PET-OMat-S (machine-learned potential) gives CaMg2Bi2 in P-3m1 (same cell size and shape as CaMg2Sb2) a shear modulus (Hill average) of 22.10 GPa, a Young's modulus (Hill average) of 56.92 GPa, an elastic constant C11 of 76.27 GPa, an elastic constant C12 of 34.33 GPa, an elastic constant C13 of 29.11 GPa and an elastic constant C33 of 66.39 GPa.
GFN1-xTB (tight binding) gives AlB6N4As3 in Cm a volume of 9.5 Å³/atom.
MACE-MPA-0 (machine-learned potential) gives TiMoRu3Ni3 in P4mm a volume of 13.2 Å³/atom.
When Si3N4 (P31c) is measured, the refractive index is 2.1 (α, single crystal). When Si3N4 (amorphous) is measured, the electronic permittivity is 4.2. DFT (PBEsol) gives alpha-Si3N4 in P31c a lowest optical phonon at the zone centre (negative if imaginary) of 190.9 cm⁻¹, a mean electronic relative permittivity of 4.330, a long-wavelength refractive index (mean over directions) of 2.081 and a birefringence (extraordinary less ordinary index) of -0.014.
DFT (LDA) predicts that InGa2AlSb4 in Pm has a volume of 29.3 Å³/atom.
MACE-MPA-0 (machine-learned potential) gives In2GaAs2Sb in P-3m1 (-1.6% biaxial strain in the (0001) plane) (remark: without LO-TO splitting) a highest zone-center phonon frequency of 130 cm-1.
DFT (LDA) predicts that ordered Ga0.5Al0.5N in P3m1 has a mean electron effective mass of 0.25 m_e.
Experiment gives Au (Fm-3m) a shear modulus of 27 GPa, a Young's modulus of 78 GPa (fcc), a C11 of 192.3 GPa (single crystal, 300 K, adiabatic) and a C12 of 169.7 GPa (single crystal, 0 K). DFT (LDA) gives face-centered cubic gold a density of states within about 0.2 eV of the Fermi level of 0.272 states/eV per atom, a mean Fermi velocity of 13.85 10⁵ m/s, a shear modulus (Hill average) of 30.41 GPa, a Young's modulus (Hill average) of 86.64 GPa, an elastic constant C11 of 207.8 GPa and an elastic constant C12 of 182.9 GPa.
DFT (PBE) predicts that W5Mo2 in C2/m (under biaxial strain of -2.4% in the (010) plane) has a volume of 15.6 Å³/atom.
HSE03 gives alpha-ferrous sulfate in Cmcm (-2.4% strain applied along the [100] axis) a net magnetic moment of 0.67 μB/atom.
DFT (PBEsol) predicts that GeSi5C5Sn in R3 (-1% biaxial strain in the (0001) plane) has a calculated band gap of 1.69 eV.
Experimentally, CaB6 (Pm-3m) has a bulk modulus of 170 GPa (powder, synchrotron XRD in a diamond anvil cell at room temperature). DFT (r2SCAN) gives calcium hexaboride in Pm-3m a bulk modulus of 154 GPa.
GW (G0W0 from LDA) gives Mo2SSe2Te in P3m1 ((0001) biaxial strain, ε_∥ = +1.5%, ε_⊥ = 0) (remark: doubtful) a calculated band gap of 0.77 eV.
DFT (PBEsol) gives Cd2MnS3 in Imm2 a calculated band gap of 0.37 eV.
DFT (PBEsol) gives TaNb3As2N2 in Cm a density of 9.608 g/cm³, a mean distance to the nearest neighbour of 2.326 Å, a lattice constant a of 11.31 Å, a lattice constant b of 3.095 Å, a lattice constant c of 6.539 Å and a β of the conventional cell of 105.8 °.
DFT (PBEsol) predicts that ordered Ti0.5Zr0.5C in P4/mmm has a density of states within about 0.2 eV of the Fermi level of 0.158 states/eV per atom, a mean Fermi velocity of 4.824 10⁵ m/s, a shear modulus (Hill average) of 174.1 GPa, a Young's modulus (Hill average) of 421.5 GPa, an elastic constant C11 of 465.9 GPa and an elastic constant C12 of 150.6 GPa.